Benchmark for BeF2 (I-43m)

### Volume
| source | value | notes |
|---|---|---|
| r2SCAN+rVV10 | 15.27 Å³/atom | calculated |
| r²SCAN | 16 Å³/atom | calculated |
| PBE | 17 Å³/atom | calculated |
| measured | 17.24 Å³/atom | diffraction |